compound & space group & case & functional & remark & result & experiment \\
\hline
Cu2SiSeS3 & P1 & - & PET-OMAD-S (machine-learned potential) & without LO-TO splitting & highest optical phonon frequency at Γ 483 cm-1 & - \\
paramontroseite VO2 & Pnma, no. 62 & -2.4% biaxial strain parallel to (010) & DFT-HSE06 & - & volume per atom 10.3 Å^3/atom & unstrained VO2 (Pnma): volume 11.21 Å³/atom (diffraction) \\
chalcopyrite ZnSnAs2 & - & - & DFT-PBEsol & without LO-TO splitting & highest optical phonon frequency at Γ 239 cm-1 & - \\
MnFe2ZnN & P4/mmm, no. 123 & -1% biaxial strain parallel to (110) & r2SCAN+rVV10 & - & density of states within about 0.2 eV of the Fermi energy 0.490 states/eV per atom; electron spin polarization in an energy window around E_F -65.96 %; maximum local spin moment 3.158 μB; E_strain 2.415 meV/atom; avg. in-plane stress (+ = tension) -3.273 GPa & - \\
PtPdNi2Si2 & P4mm & -0.8% uniaxial strain along [001] & DFT-HSE06 & - & density of states within about 0.2 eV of the Fermi energy 0.100 states/eV per atom; E_strain 0.786 meV/atom; tension-positive uniaxial stress -2.361 GPa & - \\
CaMg2Al2Se6 & P1, no. 1 & - & rSCAN & doubtful: it includes the strain energy of another functional's geometry & heat of formation -1.33 eV per atom & - \\
CoNiSn4 & R-3m, no. 166 & - & DFT-PBEsol & - & heat of formation -0.19 eV per atom & - \\
ordered Ga0.5Al0.5N & R-3m, no. 166 & shear strain of +4.5% between the [0001] and [1-100] directions & DD-r2SCANH & - & calculated band gap E_g 3.88 eV & - \\
Au2B & P6_3/mmc, no. 194 & - & DFT (LDA) & - & density of states within about 0.2 eV of the Fermi energy 0.311 states/eV per atom & - \\
Ba3Mg3AsP2H3 & R3, no. 146 & - & DFT-PBEsol & - & static dielectric constant κ 15.7 & - \\
MnZnTe2 & P-4m2, no. 115 & - & B1WC & - & maximum local spin moment 4.227 μB & - \\
Co2Si & P-62m, no. 189 & - & DFT-PBEsol & - & density of states within about 0.2 eV of the Fermi energy 0.897 states/eV per atom; electron spin polarization in an energy window around E_F -47.72 %; maximum local spin moment 1.075 μB & - \\
ZrTi3C2S2 & P3m1, no. 156 & - & DFT-PBEsol & - & volume per atom 12.8 Å^3/atom & - \\
Ti4WCu3 & P4/mmm & on the lattice of Ti4WZn3 & DFT-PBEsol & - & magnetic moment 0.23 μB per atom & - \\
Mg2In3GaO8 & R-3m & - & TASK & - & calculated band gap E_g 3.89 eV & - \\
RbCdTlCl6 & P312, no. 149 & - & DFT-HSE06 & - & volume per atom 33.0 Å^3/atom & - \\
Cs2KNb3O9 & P3m1, no. 156 & - & DD-r2SCANH & - & calculated band gap E_g 4.96 eV & - \\
Hf3Te2 & I4/mmm & - & r2SCAN+rVV10 & doubtful: it includes the strain energy of another functional's geometry & heat of formation -0.70 eV per atom & - \\
Cs2Li4Br3Cl3 & I222, no. 23 & - & DFT-PBEsol & - & static dielectric constant κ 6.1 & - \\
Nb2MoAu2 & I4/mmm, no. 139 & - & DFT-PBEsol & - & min. optical phonon freq. at Γ (imag. as negative) 101.2 cm-1; phonon contribution to the basal-plane electrical resistivity at room temperature 37.05 μΩ·cm; c-axis electron-phonon resistivity at room temperature 24.46 μΩ·cm; electron-phonon mass enhancement parameter λ 0.434; average distance an electron travels between collisions at room temperature 6.624 nm & - \\
ordered Na1.5Li0.5Se & P-4m2, no. 115 & - & DFT-PBEsol & - & static dielectric constant κ 8.7 & - \\
WTaRh6 & P-6m2, no. 187 & - & DFT-PBEsol & - & room-temperature resistivity 13.3 μΩ·cm & - \\
YTi2Al6 & P6/mmm, no. 191 & constrained to the YSc2Al6 lattice & DFT-PBEsol & - & density of states within about 0.2 eV of the Fermi energy 0.533 states/eV per atom & - \\
InGa4Sb3Te3 & Pmm2, no. 25 & - & DFT-r2SCAN & - & calculated band gap E_g 0.39 eV & - \\